Computed values

V2Sb(PO4)3 (C2/c) by HSE06 => theoretical E$_{gap}$ 3.13 eV
CdHoNi4 (F-43m) by r2SCAN (remark: 4f levels left out) => theoretical E$_{gap}$ 0.00 eV
monoclinic NaAlSi$_{3}$O$_{8}$ (Pc, No. 7) by HSE06 => theoretical E$_{gap}$ 6.94 eV
rhombohedral Sr-La-Ir compound SrLa$_{3}$Ir$_{8}$ (R3m, No. 160) by r2SCAN => theoretical E$_{gap}$ 0.00 eV
PuTa3O10 (Fddd) by HSE06 => theoretical E$_{gap}$ 4.27 eV
triclinic Ca$_{2}$Fe$_{3}$O$_{8}$ (calcium iron oxide) (P-1, No. 2) by GW (G₀W₀@r2SCAN) => theoretical E$_{gap}$ 2.01 eV
triclinic MgCoSn$_{2}$V$_{3}$(PO$_{4}$)$_{6}$ (P1, No. 1) by HSE06 => theoretical E$_{gap}$ 1.84 eV
C15H11NS (Cmc21) by r2SCAN+rVV10 => theoretical E$_{gap}$ 2.53 eV
tetragonal YCuTe$_{2}$ (yttrium copper telluride) (P-42$_{1}$m, No. 113) by HSE06 => theoretical E$_{gap}$ 1.41 eV [measured: YCuTe2 (low-temperature trigonal, P-3m1): band gap = 0.6 eV (ceramic)]
triclinic C$_{15}$H$_{13}$IN$_{2}$OS (P-1, No. 2) by HSE06 => theoretical E$_{gap}$ 3.06 eV
monoclinic Li$_{4}$FePtO$_{6}$ (lithium iron platinum oxide) (C2, No. 5) by HSE06 => theoretical E$_{gap}$ 0.34 eV
cubic Y$_{4}$Ge$_{3}$ (yttrium germanide) (I-43d, No. 220) by HSE06 => theoretical E$_{gap}$ 0.00 eV
rhombohedral Zr$_{6}$AlO (zirconium aluminum oxide) (R-3, No. 148) by r2SCAN => theoretical E$_{gap}$ 0.00 eV
orthorhombic Na$_{2}$PtSe$_{2}$ (sodium platinum selenide) (Cmc2$_{1}$, No. 36) by HSE06 => theoretical E$_{gap}$ 1.83 eV
monoclinic CaSiP$_{2}$ (C2/c, No. 15) by HSE06 => theoretical E$_{gap}$ 1.64 eV
Sc3Cu3Bi4 (I-43d) by HSE06 => theoretical E$_{gap}$ 0.59 eV
rhombohedral CdZn$_{4}$Se$_{5}$ (cadmium zinc selenide) (R3m, No. 160) by HSE06 => theoretical E$_{gap}$ 1.91 eV [measured: Cd0.2Zn0.8Se (alloy, zincblende, F-43m): band gap = 2.37 eV (film, 300 K, spectroscopic ellipsometry)]
monoclinic BaCuOsO$_{5}$ (barium copper osmium oxide) (C2/c, No. 15) by HSE06 => theoretical E$_{gap}$ 0.64 eV
monoclinic Ag$_{3}$Bi$_{4}$S$_{8}$ (silver bismuth sulfide) (C2/m, No. 12) by r2SCAN => theoretical E$_{gap}$ 0.00 eV
BaMnF5 (C2/c) by HSE06 => theoretical E$_{gap}$ 4.50 eV
MnSi4P4 (P1) by r2SCAN => theoretical E$_{gap}$ 0.00 eV
orthorhombic VOF (Ama2, No. 40) by HSE06 => theoretical E$_{gap}$ 2.15 eV
monoclinic Tl$_{2}$CdCoF$_{6}$ (thallium cadmium cobalt fluoride) (P2/m, No. 10) by HSE06 => theoretical E$_{gap}$ 3.73 eV
tetragonal Ba-Sr-Ca-Pt compound BaSr$_{2}$CaPt (P4/mmm, No. 123) by r2SCAN => theoretical E$_{gap}$ 0.00 eV